Relaxed structures from a DFT study of Nb on Si's site in Si2CN4 (Aea2)

They can include metastable forms and reference structures, such as a clean host or a free molecule. Learned potentials proposed many of the starting structures, and made any amorphous part.

A periodic cell (C12N48NbSi23, charge -2, net moment 1 μB), relaxed in DD-RSH-CAM with forces of up to 0.15 eV/Å left:
84
Lattice="10.9346 0 0 5.4673 -6.963 -7.2743 5.4673 6.963 -7.2743" pbc="T T T"
C 10.936 0.054 -14.36
C 16.412 0.017 -14.342
N 13.946 -1.152 -11.879
N 19.356 -1.145 -11.867
C 19.165 0.03 -11.913
N 18.954 1.203 -11.892
C 13.67 0.011 -11.843
N 13.425 1.168 -11.725
Si 7.73 -4.154 -9.743
Si 13.161 -4.144 -9.686
Si 15.929 -2.856 -9.716
Si 10.422 -2.799 -9.674
Si 11.502 2.842 -9.666
Si 16.934 2.821 -9.663
Si 14.24 4.16 -9.676
Si 8.731 4.131 -9.634
N 16.24 -1.198 -9.466
N 10.741 -1.148 -9.462
C 10.951 0.025 -9.467
C 16.409 -0.016 -9.491
N 16.573 1.167 -9.476
N 11.157 1.198 -9.422
N 17.143 -3.852 -9.119
N 11.674 -3.713 -8.914
N 14.441 -3.274 -8.889
N 8.934 -3.224 -8.927
N 7.519 3.149 -8.907
N 13.003 3.229 -8.91
N 10.255 3.764 -8.906
N 15.742 3.798 -8.912
N 15.406 -6.279 -7.598
Nb 5.595 -4.771 -7.373
Si 11.476 -4.116 -7.253
Si 8.689 -2.92 -7.234
Si 14.201 -2.782 -7.23
N 13.786 -1.136 -7.171
Si 7.683 2.767 -7.237
Si 13.2 2.88 -7.244
Si 10.421 4.154 -7.248
Si 15.993 4.282 -7.231
N 11.144 -5.771 -7.061
C 8.208 -0.061 -7.056
C 13.667 0.049 -7.109
N 8.35 -1.241 -7.049
N 8.075 1.131 -7.026
N 13.539 1.231 -7.018
N 10.747 5.804 -7.037
N 5.702 5.748 -6.856
N 7.57 -3.907 -6.49
N 12.955 -3.717 -6.479
N 10.258 -3.18 -6.503
N 6.176 3.116 -6.506
N 11.673 3.234 -6.507
N 8.918 3.744 -6.507
N 14.428 3.835 -6.523
N 15.623 -3.141 -6.402
Si 7.666 -4.155 -4.851
Si 8.75 4.173 -4.852
Si 14.259 4.186 -4.864
Si 13.152 -4.114 -4.818
Si 4.931 -2.791 -4.788
Si 10.404 -2.817 -4.832
Si 6.026 2.834 -4.832
Si 11.515 2.836 -4.841
N 10.744 -1.163 -4.619
C 10.961 0.01 -4.649
N 5.685 1.199 -4.553
N 11.18 1.182 -4.648
N 5.239 -1.141 -4.497
C 5.465 0.028 -4.549
N 11.643 -3.751 -4.061
N 8.921 -3.214 -4.061
N 7.526 3.245 -4.07
N 13.048 3.205 -4.144
N 4.806 3.787 -4.07
N 10.256 3.773 -4.118
N 6.179 -3.726 -4.045
N 3.428 -3.191 -4.016
C 8.173 0.001 -2.26
N 2.675 1.163 -2.316
N 7.894 1.157 -2.32
N 8.388 -1.169 -2.227
C 2.785 -0.018 -2.226
N 2.909 -1.202 -2.112

A periodic cell (C12N48NbSi23, charge -3), relaxed in DD-RSH-CAM with forces of up to 0.15 eV/Å left:
84
Lattice="10.9346 0 0 5.4673 -6.963 -7.2743 5.4673 6.963 -7.2743" pbc="T T T"
C 16.342 0.017 -14.356
N 13.853 -1.181 -11.961
N 19.418 -1.15 -11.98
C 19.2 0.023 -11.973
C 13.622 -0.01 -11.929
N 13.374 1.156 -11.862
N 18.993 1.194 -11.938
Si 7.827 -4.234 -9.845
Si 13.228 -4.16 -9.66
Si 10.456 -2.836 -9.713
Si 16.954 2.587 -9.667
Si 11.455 2.829 -9.698
Si 14.244 4.087 -9.69
Si 16.081 -2.786 -9.603
Si 8.68 4.117 -9.62
N 10.766 -1.177 -9.518
C 10.949 -0.001 -9.513
N 11.147 1.176 -9.483
N 16.774 0.986 -9.374
N 17.202 -4.08 -9.289
N 16.627 -1.31 -9.159
N 8.993 -3.304 -8.992
N 15.698 3.578 -8.951
N 11.707 -3.745 -8.932
N 14.483 -3.264 -8.874
C 17.159 -0.155 -8.871
N 7.465 3.214 -8.916
N 12.947 3.232 -8.937
N 10.221 3.74 -8.918
C 7.466 -0.131 -7.793
N 7.988 -1.268 -7.494
Nb 5.763 -4.076 -7.382
Si 8.645 -2.737 -7.358
Si 11.432 -4.1 -7.263
Si 14.112 -2.704 -7.27
N 13.492 -1.131 -7.32
N 7.877 0.999 -7.285
Si 7.652 2.614 -7.307
Si 13.129 2.87 -7.269
Si 15.942 4.018 -7.309
Si 10.362 4.124 -7.251
C 13.489 0.053 -7.2
N 11.084 -5.768 -7.071
N 5.48 5.587 -7.082
N 10.668 5.803 -7.065
C 16.189 6.78 -7.085
N 16.045 -5.978 -7.041
N 13.452 1.231 -7.045
N 14.404 3.767 -6.563
N 7.587 -3.769 -6.499
N 12.936 -3.723 -6.493
N 10.223 -3.109 -6.549
N 6.18 3.071 -6.488
N 11.641 3.252 -6.503
N 8.894 3.644 -6.497
N 15.52 -2.818 -6.355
Si 7.642 -4.143 -4.878
Si 10.393 -2.833 -4.851
Si 14.286 4.167 -4.912
Si 13.111 -4.132 -4.831
Si 6.073 2.807 -4.826
Si 11.497 2.86 -4.819
Si 8.782 4.134 -4.844
Si 4.855 -2.716 -4.717
C 10.95 0.006 -4.652
N 11.148 1.185 -4.667
N 10.768 -1.177 -4.591
N 5.739 1.186 -4.484
C 5.474 0.032 -4.408
N 5.201 -1.121 -4.255
N 13.083 3.191 -4.213
N 11.589 -3.851 -4.089
N 6.128 -3.724 -4.086
N 8.888 -3.215 -4.085
N 4.84 3.779 -4.117
N 10.293 3.845 -4.076
N 3.365 -3.19 -4.007
N 7.566 3.201 -4.048
N 2.903 1.122 -2.511
C 2.9 -0.046 -2.3
N 8.525 -1.203 -2.153
C 8.289 -0.034 -2.196
N 8.042 1.135 -2.207
N 2.918 -1.212 -2.057

A periodic cell (C12N48NbSi23, charge -3, net moment 2 μB), relaxed in DD-RSH-CAM with forces of up to 0.17 eV/Å left:
84
Lattice="10.9346 0 0 5.4673 -6.963 -7.2743 5.4673 6.963 -7.2743" pbc="T T T"
C 16.33 0.029 -14.365
N 13.836 -1.173 -11.994
N 19.434 -1.151 -12.003
C 19.2 0.021 -11.983
C 13.637 0.003 -11.91
N 18.976 1.188 -11.936
N 13.414 1.17 -11.793
Si 7.769 -4.167 -9.811
Si 13.248 -4.13 -9.662
Si 10.46 -2.83 -9.719
Si 16.056 -2.715 -9.669
Si 16.976 2.624 -9.681
Si 11.463 2.839 -9.714
Si 14.259 4.11 -9.684
Si 8.695 4.136 -9.642
N 10.769 -1.166 -9.535
C 10.95 0.01 -9.525
N 11.143 1.188 -9.49
N 16.801 1.036 -9.371
N 17.168 -3.944 -9.236
N 16.529 -1.235 -9.2
N 8.997 -3.29 -8.994
N 11.72 -3.729 -8.939
N 14.498 -3.222 -8.887
C 17.13 -0.123 -8.886
N 7.483 3.234 -8.922
N 12.956 3.245 -8.95
N 15.711 3.587 -8.948
N 10.234 3.761 -8.936
C 7.449 -0.159 -7.807
N 7.904 -1.323 -7.493
Si 8.621 -2.772 -7.352
Nb 5.74 -4.319 -7.3
Si 11.44 -4.087 -7.27
Si 14.145 -2.704 -7.266
N 13.501 -1.136 -7.285
N 7.922 0.965 -7.333
Si 7.672 2.579 -7.332
Si 13.125 2.866 -7.284
Si 15.956 3.933 -7.293
Si 10.361 4.134 -7.268
C 13.487 0.048 -7.189
N 11.082 -5.758 -7.086
N 13.436 1.229 -7.055
N 10.645 5.816 -7.069
N 15.864 -6.141 -6.956
N 5.55 5.482 -7.008
C 16.145 6.637 -7.002
N 10.234 -3.092 -6.552
N 14.411 3.736 -6.562
N 7.634 -3.868 -6.502
N 12.954 -3.731 -6.506
N 6.188 2.976 -6.491
N 11.645 3.269 -6.519
N 8.893 3.635 -6.516
N 15.563 -2.841 -6.386
Si 7.68 -4.13 -4.867
Si 10.409 -2.807 -4.86
Si 8.773 4.144 -4.871
Si 14.291 4.159 -4.912
Si 13.126 -4.128 -4.84
Si 4.882 -2.715 -4.755
Si 6.085 2.784 -4.816
Si 11.498 2.878 -4.838
C 10.948 0.033 -4.658
N 11.133 1.213 -4.673
N 10.775 -1.151 -4.594
C 5.492 0.023 -4.375
N 5.758 1.179 -4.415
N 5.22 -1.13 -4.25
N 13.07 3.21 -4.203
N 11.609 -3.816 -4.094
N 6.146 -3.73 -4.106
N 8.909 -3.183 -4.08
N 7.579 3.204 -4.055
N 4.85 3.773 -4.126
N 10.294 3.877 -4.115
N 3.39 -3.192 -4.026
N 2.751 1.156 -2.434
C 2.83 -0.018 -2.285
C 8.313 -0.007 -2.185
N 8.077 1.163 -2.2
N 2.917 -1.193 -2.102
N 8.547 -1.179 -2.135
